First-principles data

NbCu3O4 (space group I23, No. 197)
functional: r²SCAN+U
mean atomic volume: 13.3 Å³/atom

Al2In2PtPd7 (space group Pm, No. 6)
functional: r²SCAN+rVV10
mean atomic volume: 15.3 Å³/atom

MgAgCl3 (space group R-3, No. 148)
functional: r²SCAN+rVV10
mean atomic volume: 21.9 Å³/atom

Ti6Ta3Au4C6 (space group R-3m)
functional: r²SCAN
mean atomic volume: 13.3 Å³/atom

Ag3F (space group P6_3/mcm, No. 193)
functional: r²SCAN+D3
mean atomic volume: 15.4 Å³/atom

TlSc3O6 (space group Ia-3)
functional: r²SCAN
mean atomic volume: 12.7 Å³/atom

RuCrCa6N6 (space group R3, No. 146)
functional: r²SCAN
mean atomic volume: 15.6 Å³/atom

HfCuGa (space group F-43m)
functional: r²SCAN
mean atomic volume: 17.2 Å³/atom

Ag2CsI3 (space group Cmcm, No. 63)
functional: r²SCAN
mean atomic volume: 37.8 Å³/atom
experiment: Ag2CsI3 (Pnma): volume 39.52 Å³/atom (diffraction)

N3H12KSn4F12 (space group R3, No. 146)
functional: r²SCAN
mean atomic volume: 13.2 Å³/atom

InNHF (space group P-3m1, No. 164)
functional: HSE06+D3
mean atomic volume: 11.6 Å³/atom

Ag2Sr4KSi2Cl2F (space group R-3m, No. 166)
functional: r²SCAN+rVV10
mean atomic volume: 25.7 Å³/atom

GaTaO4 (gallium orthotantalate) (space group I4_1md, No. 109)
functional: HSE
mean atomic volume: 10.8 Å³/atom

Sm2Tc3Ga (space group P63/mmc)
functional: GGA-PBEsol
mean atomic volume: 18.3 Å³/atom

Au2La8CsGe2As5Te2 (space group R3m, No. 160)
functional: r²SCAN+rVV10
mean atomic volume: 30.0 Å³/atom

Mg2ThTe4 (space group Pnma)
functional: r²SCAN+rVV10
mean atomic volume: 29.4 Å³/atom

KTa12N16 (space group P-3m1)
functional: r²SCAN
mean atomic volume: 13.7 Å³/atom

AgNa2As (space group Cmcm, No. 63)
functional: r²SCAN+rVV10
mean atomic volume: 22.3 Å³/atom
experiment: AgNa2As (C2221): volume 22.60 Å³/atom (diffraction)

Al2Te3 (dialuminum tritelluride) (space group P2_1/c, No. 14)
functional: r²SCAN+D4
mean atomic volume: 33.7 Å³/atom

ordered Sn0.025Ge0.625Si0.35 (space group P-4, No. 81)
functional: r²SCAN
mean atomic volume: 22.1 Å³/atom

Ga4Hf12Y6N9 (space group P-1, No. 2)
functional: r²SCAN
mean atomic volume: 16.4 Å³/atom

Ca2SiS4 (calcium thiosilicate) (space group P2_1, No. 4)
functional: r²SCAN
mean atomic volume: 22.4 Å³/atom

PaPo2 (space group P-3m1)
functional: r²SCAN+D4
mean atomic volume: 41.4 Å³/atom

AlPt5Zr (space group Cmmm, No. 65)
functional: r²SCAN
mean atomic volume: 15.6 Å³/atom

MoVZn2RbO8 (space group P-1, No. 2)
functional: r²SCAN
mean atomic volume: 14.7 Å³/atom

ordered IrIn0.5Ga0.5 (space group P4/mmm, No. 123)
functional: r²SCAN
mean atomic volume: 15.3 Å³/atom

Pd37Se6 (space group Amm2, No. 38)
functional: r²SCAN+rVV10
mean atomic volume: 16.5 Å³/atom

MoGaTe2Se (space group R3m, No. 160)
functional: r²SCAN+rVV10
mean atomic volume: 25.4 Å³/atom

Ta3ScN6 (space group P1, No. 1)
functional: r²SCAN
mean atomic volume: 13.1 Å³/atom

Si2O3Cl2 (space group R-3)
functional: r²SCAN+rVV10
mean atomic volume: 19.0 Å³/atom

ZrHfInLiS6 (space group C2/c, No. 15)
functional: r²SCAN+rVV10
mean atomic volume: 22.1 Å³/atom

Cu3VTe3Se (space group R3m)
functional: r²SCAN+rVV10
mean atomic volume: 24.0 Å³/atom